First-principles data

We ran SG4 on TiHfSi4 (space group C2/m) and found that its formation energy is -0.53 eV per atom.

We ran DFT (PBEsol) on HgCdC4N4Se3S (space group P1) and found that its mean clamped-ion dielectric constant is 3.603 and its orientationally averaged refractive index in the long-wavelength limit is 1.898.

We ran SOGGA on NaCl-type CrC and found that its magnetization M is 0.34 μB/atom.

We ran HSE06 hybrid DFT on ZnSc2Zr3 (space group P4/mmm) and found that its K0 is 81 GPa.

We ran TASK on InSnAsSe (space group P3m1) and found that its mh* (harmonic average over directions) is 0.253 m0.

We ran r2SCAN+SOC on Pd3Ge (space group I4/mcm) and found that its volume is 14.9 Å^3/atom.

When GaAlZn4La6 (space group I4/mmm) is calculated with SCAN+rVV10, the theoretical bandgap energy is 0.00 eV.

We ran DFT (PBEsol) on SnGe6C (space group P3m1) (+1.5% uniaxial strain along [0001]) and found that its density of states within about 0.2 eV of the Fermi energy is 0.266 states/eV per atom, its E_strained − E_unstrained is 2.287 meV/atom and its tension-positive uniaxial stress is 2.182 GPa.

When Bi2ZnTe (space group R3m) (with the lattice vectors of ZnSb2Te) is calculated with HSE06+D3(BJ), the theoretical min. direct gap is 0.548 eV.

When NaLiTlSb (space group R3m) is calculated with AM05 (remark: doubtful: it relaxed to a cell whose proportions differ from the given one's by over 8%), the K0 is 15 GPa.

We ran DFT (PBEsol) on HgCdC4N4SeS3 (space group P1) and found that its shear sound speed (polycrystalline) is 0.910 km s⁻¹ and its Debye characteristic temperature from elastic data is 107.2 K.

When dry ice (CO2) (under an applied pressure of 6 GPa) is calculated with rVV10 (remark: without LO-TO splitting), the maximum zone-center phonon frequency (no LO-TO splitting) is 2327 cm⁻¹. In experiments on CO2 (alpha-CO2 (cubic), Pa-3), the highest zone-centre phonon is 2344 cm⁻¹ (film, 65 K, infrared transmission spectroscopy).